ordered Mg₀.₅Zn₀.₅O (No. 6), biaxial ε_∥ = +1%, (010) plane
functional: PET-OMAD-S (machine-learned potential)
atomic volume: 12.0 Å³ per atom

cubic PbZrO3 (Pm-3m)
functional: CHGNet 0.3.0 (machine-learned potential)
atomic volume: 14.9 Å³ per atom
experiment: PbZrO3 (Pbam): volume = 14.27 Å³/atom (100 K, diffraction)

Li2CrSe2 (P-4m2)
functional: MACE-MPA-0 (machine-learned potential)
atomic volume: 22.0 Å³ per atom

K2NiF4-type Ba₂ZrO₄
functional: PBEsol
atomic volume: 16.7 Å³ per atom
experiment: volume = 17.16 Å³/atom (diffraction)

InBAs₂ (No. 115), biaxial ε_∥ = +3%, (001) plane
functional: PBEsol+D3(BJ)
atomic volume: 20.2 Å³ per atom

ScTaO₄ (No. 14)
functional: PBE
atomic volume: 12.0 Å³ per atom

CdGeS₂ (No. 140)
functional: optB88-vdW
atomic volume: 26.4 Å³ per atom

ordered PbZr₀.₅Ti₀.₅O₃ (No. 123)
functional: PBEsol
atomic volume: 13.1 Å³ per atom

ordered Cd₀.₅Zn₀.₅Se (No. 115), biaxial ε_∥ = +3%, (001) plane
functional: PBEsol
atomic volume: 25.5 Å³ per atom

PdNi2In3 (R3m), at 4 GPa
functional: r2SCAN
atomic volume: 17.7 Å³ per atom

zinc blende TiC (No. 216)
functional: PET-OMat-S (machine-learned potential)
atomic volume: 13.3 Å³ per atom
experiment: TiC (Fm-3m): volume = 10.13 Å³/atom (diffraction)

Pt4SiGe3 (Pm)
functional: PET-MAD-S 1.6 (machine-learned potential)
atomic volume: 16.1 Å³ per atom

ZrSnHf2Si4O16 (Immm), -3.6% biaxial strain in the (001) plane
functional: PET-MAD-S 1.6 (machine-learned potential)
atomic volume: 9.6 Å³ per atom

ordered GaTe₀.₅Se₀.₅ (No. 160), biaxial ε_∥ = -2.4%, (0001) plane
functional: rev-vdW-DF2
atomic volume: 27.0 Å³ per atom

vacancy-ordered double perovskite Cs₂TiCl₆, at 2 GPa
functional: r2SCAN
atomic volume: 27.3 Å³ per atom
experiment: Cs2TiCl6 (Fm-3m) at ambient pressure: volume = 29.64 Å³/atom (diffraction)

6H-SiC, biaxial ε_∥ = +1.2%, (11-20) plane
functional: PBEsol
atomic volume: 10.5 Å³ per atom
experiment: unstrained SiC (6-layer polytype, P63mc): volume = 10.36 Å³/atom (diffraction)

Er2Cr3Cu (Cmmm)
functional: PBE
atomic volume: 19.2 Å³ per atom

SiC₇ (No. 215)
functional: r2SCAN
atomic volume: 6.8 Å³ per atom

Li2TaAsO6 (R-3)
functional: revTPSS
atomic volume: 9.7 Å³ per atom

TaSiC₂ (No. 115)
functional: SevenNet-l3i5 (machine-learned potential)
atomic volume: 12.4 Å³ per atom

matlockite-type BaFCl, +0.5% [110] uniaxial strain
functional: AM05
atomic volume: 23.5 Å³ per atom
experiment: unstrained BaFCl (P4/nmm): volume = 23.25 Å³/atom (diffraction)

rock salt SnTe (No. 225), biaxial ε_∥ = +2%, (110) plane
functional: PET-MAD-S 1.6 (machine-learned potential)
atomic volume: 33.4 Å³ per atom
experiment: unstrained SnTe (Fm-3m): volume = 31.45 Å³/atom (diffraction)

Sc₅AlN₆ (No. 10), -2% [001] uniaxial strain
functional: PBEsol
atomic volume: 10.6 Å³ per atom

Mg3ZnCd2S3Se3 (Cm), -1.5% uniaxial strain along [010]
functional: PET-MAD-S 1.6 (machine-learned potential)
atomic volume: 24.5 Å³ per atom